Simulation summary

Within PBE, the (1 0 0) surface of Sc3AlIn2N6 [C2/m, #12] (14.1 Å film) is found to have an EA of 3.49 eV.

Within HSE06@PBE, a free-standing 2D crystal of Sn2S3Se [C2/m, #12] (1 layer) (remark: doubtful) is found to have an ionization potential of 6.96 eV.

Within PBE, a substitutional As impurity at the Si site (next to 4 Pd, 2 Pt and 2 Si) in PtPdSi2 [Pmc21, #26] (under +2.4% of biaxial strain in the (010) plane (on the ordered crystal's own axes), 25% As) is found to have a N(E) within ~0.4 eV of EF of 0.349 states/eV per atom.

The (0 1 0) surface of WNb [Cmmm, #65] (18.2 Å film) was studied in PBE, where its surface energy equals 2.64 J m⁻².

Within SevenNet-l3i5 (machine-learned potential), a free-standing 2D crystal of Nb2TaMoS4Se4 is found to have a ΔEf of -0.90 eV/atom.

Within PBE+D3(BJ), a free-standing 2D crystal of BiSbSe3 [R3m, #160] (3 layers) (remark: doubtful) is found to have an ionization potential of 5.26 eV.

Within r2SCAN, a substitutional Pb impurity at the In site (next to 6 Te) in In2GaTe2Se [P3m1, #156] (12.5% Pb) is found to have a length of lattice vector a of 4.280 angstrom, a unit cell dimension c of 10.45 angstrom, a doped-site bond distance d_avg, averaged over the 6 nearest neighbours of 3.167 angstrom and a change in cell volume per atom of 1.758 %.

WMoGeSi3 [Amm2, #38] was studied in PET-OMAD-S (machine-learned potential), where its lowest ω_opt(Γ) (< 0 if imaginary) equals 174.4 cm-1.

Within rSCAN, the (1 0 0) surface of Cd2Hg2ZnS5 [Imm2, #44] (6.1 Å film) is found to have an ionization potential of 5.92 eV.

WVS2Se2 [P3m1, #156] was studied in LDA (VWN) (remark: doubtful: the smearing may have much effect on the result), where its spin polarization P close to the Fermi level equals -0.84 % and its largest local magnetic moment (spin contribution) equals 0.149 μB.

The (1 0 0) surface of BaZnPF [P4/nmm, #129] (8.3 Å film) was studied in PBE, where its ionization potential equals 3.78 eV.

A free-standing 2D crystal of Sn4Se5S3 [Cm, #8] (2 layers) was studied in SCAN (remark: doubtful), where its EA equals 5.44 eV.

Within SevenNet-l3i5 (machine-learned potential), neutral Te on the Se site in Zn3SeTe2 [Cmc21, #36] (24-atom cell, from the pure elements) is found to have a formation energy of 0.48 eV.

A (11-20) film of YB2 (about 10 Å thick, with Hf for the outermost Y) was studied in r2SCAN, where its N(E) within ~0.2 eV of EF equals 0.520 states/eV per atom.

As measured, NbSb2 (C2/m) has a volume of 22.25 Å³/atom (130 K, diffraction). Within PET-OMAD-S (machine-learned potential), NbSb2 [C2/m, #12] is found to have an average volume per atom of 22.2 Å3/atom.

A (001) surface slab of NiSi (about 11 Å thick) was studied in PBE, where its N(E) within ~0.2 eV of EF equals 0.382 states/eV per atom.